Computed values

According to r2SCAN, the (101) facet of BiScO4 (#18) has a surface energy γ of 1.5 J/m2.
According to r2SCAN, Ba3NbAs3O (#62) has a lattice thermal conductivity along the a axis at 300 K from the Boltzmann transport equation with r2SCAN of 2.49 W/mK, a lattice contribution to the thermal conductivity along b at 300 K (Boltzmann transport, r2SCAN meta-GGA) of 1.94 W/mK, a κL along c at 300 K (r2SCAN-BTE) of 1.31 W/mK, a phonon mean-free-path at a normalised accumulated thermal conductivity of 0.5 at 300 K (Peierls–Boltzmann equation, r²SCAN) of 22.7 nm, an average LTC at 300 K excluding isotope scattering, from r2SCAN Boltzmann transport calculations of 1.92 W/mK and a four-phonon scattering fraction for heat-carrying modes at 300 K from the Boltzmann transport equation with r2SCAN of 6.3 %.
At the r2SCAN level, ZnV2O4 (Fd-3m) shows an enthalpy of formation of -2.4 eV atom⁻¹.
At the HSE06 level, Ga3O3N (#166) shows a Nv*K* (electrons, HSE06) of 1, a smallest principal electron effective mass (HSE06) of 0.26 m₀, a maximum eigenvalue of the electron effective mass tensor at the HSE06 level of 0.26 m₀, a HSE06 minimum direct CB1–CB2 splitting near the CBM of 2.18 eV, an assured electron Fermi-surface complexity factor Nv*K* at the HSE06 level of 1 and an assured conduction-band density of states effective mass at the HSE06 level of 0.25 m₀.
At the r2SCAN+rVV10 level, MgScAlO4 (#160) shows an enthalpy of formation of -3.4 eV atom⁻¹.
In experiments on Ni2MnSn (Fm-3m), the volume is 13.91 Å³/atom (diffraction). According to r2SCAN, Heusler Ni2MnSn (#225) has a volume of 14 A^3/atom.
At the an optimally tuned hybrid with spin-orbit coupling level, ordered Hg0.25Zn0.75Te (#31) shows a theoretical E_gap of 1.6 eV.
According to r2SCAN, the (20-25) facet of Ti7Al6 (#166) has a workfunction of 3.9 eV.
According to r2SCAN, Y3Bi2Te (#139) has a bulk modulus K of 61 GPa.
According to r2SCAN, La4O4S3 (#38) has a magnetization M of 0.0 μ_B/atom.
When CuInSeS (alloy, I-42d) is measured, the band gap is 1.2 eV. According to HSE06, CuInSeS (#24) has a theoretical minimum direct band gap of 0.98 eV and a bandgap calculated with spin–orbit coupling (SOC) of 0.94 eV.
According to r2SCAN with the coupling to phonons, LiSc2O3 (Immm) has a Sommerfeld constant γ from r2SCAN of 5.15 mJ/(mol K²).
According to derived from AMSET without the carriers' screening of phonons (r2SCAN's bands fitted to HSE06's, with spin-orbit coupling), and from the phonons' Boltzmann equation (r2SCAN+rVV10), kesterite CZGS has a peak n-type ZT at 300 K with the calculated lattice thermal conductivity of 0.0182.
At the HSE06 level, In2GaAs3 (I-4m2) shows a theoretical minimum direct band gap of 0.59 eV.
At the r2SCAN level, ZnNiF6 (R-3) shows a modulus of elasticity in shear of 37 GPa and a modulus of elasticity in tension of 87 GPa.
According to HSE06, Al2WO6 (P-31m) has a magnetization M of 0.0 μ_B/atom.
At the AMSET without the carriers' screening of phonons (r2SCAN's bands fitted to HSE06's, with spin-orbit coupling) level, Al2GeS (#122) shows an AMSET hole drift mobility at T = 600 K of 20 cm²/(V s), a p-type PF_max (AMSET, 600 K) of 35.2 μW/(cm K²), an AMSET-predicted Seebeck coefficient α at nh = 10¹⁹ cm⁻³ and T = 600 K of 517 uV/K, a peak p-type ZT at 600 K with an assumed lattice thermal conductivity of 1.11, a hole mobility μh at 600 K along the second-highest-mobility axis (AMSET) of 19 cm²/(V s) and an intrinsic hole–polar-phonon scattering rate at 600 K of 72.8 per ps.
According to r2SCAN, Ag8In (#139) has a crystal density of 10.15 g/cm³, a decomposition energy ΔEd (compound minus competing phases) of 7 meV/atom, an atomization energy per atom of 2.84 eV atom⁻¹ and a DOS at EF of 0.26 per eV per atom.
At the r2SCAN level, 2H-niobium diselenide (remark: the magnetic order is undecided) shows a magnetization M of 0.3 μ_B/atom.
At the ensemble Monte Carlo (on r2SCAN's valleys corrected by HSE06) level, ordered AlSb0.25As0.75 (#215) shows a percentage fall in electron velocity from its maximum on doubling the field of 11 %, a peak drift velocity vp of electrons of 1.50 10⁷ cm/s, an electric field to reach 90% of the maximum electron drift velocity of 27 kV/cm, an electron mobility parallel to the electric field (Monte Carlo) of 1400 cm²/(V s), an electron ⟨E⟩ at 100 kV/cm of 0.371 eV and an average electron velocity over the first 50 nm at 100 kV/cm of 2.00 10⁷ cm/s.
At the Meep, on r2SCAN level, Sc3RhZn2 (#65) shows a wire-grid polarizer extinction ratio at 193 nm of 14.3 dB and a wire-grid polarizer transmittance at 193 nm of 29 %.
According to r2SCAN, LiYPdGe2 (#119) has an enthalpy of formation of -0.8 eV atom⁻¹.
At the r2SCAN+rVV10 level, PbSb2Te4 (#166) shows a lattice thermal conductivity along the a axis at 300 K from the Boltzmann transport equation with r2SCAN of 1.31 W/mK, a lattice contribution to the thermal conductivity along b at 300 K (Boltzmann transport, r2SCAN meta-GGA) of 1.31 W/mK, a κL along c at 300 K (r2SCAN-BTE) of 0.56 W/mK, a phonon mean-free-path at a normalised accumulated thermal conductivity of 0.5 at 300 K (Peierls–Boltzmann equation, r²SCAN) of 8.8 nm, an average LTC at 300 K excluding isotope scattering, from r2SCAN Boltzmann transport calculations of 1.06 W/mK and a four-phonon scattering fraction for heat-carrying modes at 300 K from the Boltzmann transport equation with r2SCAN of 11.0 %.
According to r2SCAN, the (107) facet of Hf2Zn (#139) has a workfunction of 3.9 eV.
According to GLLB-SC, InAl2N3 (#36) has a theoretical ΔEg (smallest vertical gap minus band gap, GLLB-SC) of 0.00 eV.
According to Meep, on PBEsol, Hf3Co2In3 (#189) (gap: HSE06, wavelength: 365, period: 100, width: 30, height: 150) has a wire-grid polarizer extinction ratio at 365 nm of 33.6 dB and a wire-grid polarizer transmittance at 365 nm of 66 %.
According to PBE0, ZrSnO4 (#13) has a high-frequency dielectric constant of 4.11, a lowest Γ-point optical vibrational wavenumber of 139 cm^-1 and a maximum zone-center phonon frequency with LO-TO splitting of 766 cm^-1.
At the r2SCAN+rVV10 level, the (001) facet of BiInO2 (#11) (remark: perhaps lowered by a distortion) shows a surface energy γ of 0.8 J/m2.
At the r2SCAN level, Sc2TiO5 (#62) shows an ε(0) of 25.
At the Boltzmann equation in r2SCAN+U level, Cu2VO3(AsO4) (#9) (temperature: 300) shows a mean fractional phonon linewidth ⟨Γ/ω⟩ at T = 300 K from r²SCAN+U of 6.2 % and a coherence fraction κC/κL at 300 K (r2SCAN+U, BTE) of 54.70 %.
At the r2SCAN level, Ni3Cu13 (#38) shows a magnetization M of 0.0 μ_B/atom.
At the OFR2 level, L11 NiCu shows an enthalpy of formation of 0.0 eV atom⁻¹.